Calculated properties

Crystal & Symmetry & Method & Volume [Å³/atom] & expt. \\
\hline
NiCl2 & Fd-3m & r2SCAN+rVV10 & 19 & NiCl2 (R-3m): volume = 20.31 Å³/atom (diffraction) \\
La$_{3}$LuZn$_{3}$Ta$_{2}$O$_{14}$ & P321 & HSE06 & 15 & - \\
Mg$_{2}$Pt & I4/mcm & PBE & 20 & - \\
GdAsS & Pnma & r²SCAN & 21 & - \\
CsCoO$_{2}$ & Cc & r²SCAN & 18 & - \\
Ca4Ru2P & C2 & r²SCAN & 26 & - \\
NaRhGeO$_{4}$ & Pmc2$_{1}$ & r²SCAN & 10 & - \\
LuAcWO$_{6}$ & P$\bar{3}$1c & r²SCAN & 15 & - \\
Na$_{2}$LuIO$_{6}$ & Pc & PBE & 13 & - \\
MgSO$_{4}$ & I$\bar{4}$ & HSE06 & 18 & MgSO4 (Pnma): volume = 11.30 Å³/atom (4 K, diffraction) \\
Mn$_{5}$Ge$_{3}$N$_{8}$ & P$\bar{4}$ & r²SCAN & 12 & - \\
MnV4O5 & C2/m & r²SCAN & 10 & - \\
Na$_{4}$SiS$_{4}$ & P4$_{2}$/nmc & PBE & 22 & - \\
BaPd$_{3}$Si$_{2}$ & P6/mmm & r²SCAN & 19 & - \\
Co5O6 & C2/m & r2SCAN+U & 10 & - \\
Gd2Zn6Ge3 & P-62m & r²SCAN & 18 & volume = 18.29 Å³/atom (diffraction) \\
TlAgF$_{4}$ & I$\bar{4}$m2 & PBE & 20 & - \\
Nb$_{2}$O$_{2}$F$_{3}$ & C2/c & PBE & 13 & volume = 12.79 Å³/atom (296 K, diffraction) \\
IrSi3As3 & Cm & r²SCAN & 19 & - \\
Hg3Se2F2 & I213 & r2SCAN+D4 & 21 & - \\
SiPN3 & P21 & r2SCAN+rVV10 & 11 & - \\
Hf5NiIr4 & Cmcm & r²SCAN & 18 & - \\
Cs$_{3}$CuO$_{3}$ & C2/m & r2SCAN+rVV10 & 22 & - \\
Ba4FeO5 & Pmmm & r2SCAN+U & 19 & - \\
LiSmB$_{4}$O$_{8}$ & P2$_{1}$2$_{1}$2 & r2SCAN+rVV10 & 10 & - \\
K2PbI4 & I4/mmm & r²SCAN & 47 & - \\
NaCaAs & P$\bar{6}$2m & HSE06 & 24 & - \\
Ra$_{2}$FePdO$_{6}$ & C2/m & r2SCAN+U & 15 & - \\
LiCrGe$_{2}$O$_{6}$ & C2/c & r²SCAN & 11 & LiCrGe2O6 (P21/c): volume = 10.79 Å³/atom (295 K, diffraction) \\
ZrFe4Pt & F-43m & r²SCAN & 14 & - \\
NaTi$_{2}$O$_{4}$ & P1 & r²SCAN & 12 & NaTi2O4 (Pnma): volume = 10.51 Å³/atom (diffraction) \\
SrBPO5 & P3121 & r²SCAN & 12 & volume = 11.54 Å³/atom (diffraction) \\